DFT results

1. Ga3AlO6 (space group R3), -0.75% uniaxial strain along [0001]: PBEsol V/N 9.4 Å3/atom
2. KNbO3 (space group P4mm): PBEsol V/N 12.8 Å3/atom [expt.: volume 12.98 Å³/atom (diffraction)]
3. TaSiC2 (space group P6_3mc), at 6 GPa: PBE length of lattice vector a 3.180 Å, cell parameter along the c axis 11.02 Å, D_calc 8.016 g/cm^3, mean nearest-neighbor separation 1.949 Å
4. ZnHgS2 (space group P-4m2): PBEsol directionally averaged hole effective mass (harmonic mean) 0.159 m_e, Hill-averaged shear modulus GH 23.16 GPa, modulus of elasticity (Hill average) 62.49 GPa, elastic stiffness coefficient c11 105.8 GPa, elastic stiffness coefficient c12 39.47 GPa
5. 2H-molybdenum ditelluride, -2% uniaxial strain along [11-20]: MS2 theoretical Eg 0.80 eV [expt.: unstrained MoTe2 (2H, P63/mmc): band gap 1.0 eV]
6. MgZn3O4 (space group P3m1), -0.8% uniaxial strain along [1-100]: PET-OMAD-S+D3(BJ) (machine-learned potential) elastic strain energy 0.270 meV/atom, uniaxial tensile stress (negative in compression) -0.906 GPa
7. TiIrO3 (space group R3c): PBEsol average DOS within approximately ±0.2 eV of the Fermi level 0.644 states/eV per atom, spin polarisation near the Fermi level 60.71 %, maximum site-projected spin moment 0.605 μ_B
8. In4Ga4N3As5 (space group P3m1): MACE-MPA-0 (machine-learned potential) min. optical phonon freq. at Γ (imag. as negative) -40.42 cm-1
9. zirconium titanate (space group Cmmm), +2% biaxial strain in the (001) plane, other dimensions held: r2SCAN theoretical direct gap Eg,dir 2.524 eV [expt.: unstrained ZrTiO4 (alloy, Pbcn): band gap 3.65 eV (diffuse reflectance at room temperature)]
10. CrTaC2 (space group R-3m): SevenNet-0 (machine-learned potential) bulk modulus K 254 GPa
11. BaCaSn2O6 (space group P4/mmm): PBEsol heat of formation -2.24 eV atom⁻¹
12. Pb2BiVO6 (space group P4/mmm): PBE (remark: not the ground state) magnetization M 0.10 μ_B/atom
13. rock-salt gallium nitride (space group Fm-3m): PBEsol V/N 9.6 Å3/atom [expt.: GaN (P63mc): volume 11.52 Å³/atom (diffraction)]
14. Cd2Sb2Te5 (space group P-3m1), +2.25% uniaxial strain along [11-20]: PBE+D4 theoretical Eg 0.00 eV
15. LaOBiS2, sheet, +1% biaxial strain in its plane: PBE CBM depth below vacuum 4.39 eV
16. TiSiO4 (space group P2), -2.4% uniaxial strain along [010]: SCAN effective mass of electrons 1.90 m_e
17. PbCaHf2O6 (space group P4/mmm): MACE-MPA-0 (machine-learned potential) V/N 14.1 Å3/atom
18. Si3CO8 (space group C2), +1.5% biaxial strain in the (001) plane, other dimensions held: PBE+D3 theoretical direct gap Eg,dir 5.977 eV
19. WTiS3Se (space group P3m1): GFN1-xTB (tight binding) (remark: doubtful: it relaxed to a cell whose proportions differ from the given one's by over 8%) average DOS within approximately ±0.2 eV of the Fermi level 0.502 states/eV per atom
20. KNaHI (space group P4mm): revPBE effective mass of electrons 0.43 m_e
21. LiAgClBr (space group P4/mmm), -2.4% biaxial strain in the (100) plane: PBE cell parameter along the c axis 5.472 Å, D_calc 4.445 g/cm^3, mean nearest-neighbor separation 2.736 Å, minimum first-shell coordination distance d_min of Li 2.736 Å, maximum first-shell Li–neighbour separation r_max 2.805 Å, strain along the (100) plane normal 2.889 %
22. CdHgSTe (space group P3m1), +1% uniaxial strain along [0001]: PBEsol+D3 min. optical phonon freq. at Γ (imag. as negative) 15.60 cm-1
23. Sc4AlN5 (space group R-3m), -2.4% uniaxial strain along [0001]: PBEsol elastic strain energy 8.354 meV/atom, uniaxial tensile stress (negative in compression) -10.20 GPa
24. Bi2Sb2SeS3Te2, sheet: HSE06 (remark: doubtful) VBM depth below vacuum 6.24 eV
25. Ba3HfTi2O9 (space group Pmm2), +2.4% biaxial strain in the (100) plane, other dimensions held: PBE (remark: doubtful) effective mass of electrons 0.88 m_e
26. Mg2ScGa3O8 (space group R-3m): SevenNet-l3i5 (machine-learned potential) V/N 11.2 Å3/atom
27. WHfS2Te2 (space group P3m1), on the lattice of WMoS2Te2: rVV10 theoretical Eg 0.00 eV
28. SnSi3 (space group R3m), +1% uniaxial strain along [11-20]: LDA theoretical Eg 0.00 eV
29. tetragonal lead titanate, on the lattice of BaTiO3: GW (G0W0@PBE) theoretical Eg 3.52 eV
30. MnCoNi6 (space group R-3m): PBEsol magnetization M 1.00 μ_B/atom
31. TiMo3N2 (space group Imm2), +2.25% shear strain between [010] and [100]: PBE theoretical Eg 0.00 eV
32. WMoS4, sheet, +1.5% uniaxial strain in its plane, at right angles to a shortest lattice vector: HSE06@PBE CBM depth below vacuum 3.70 eV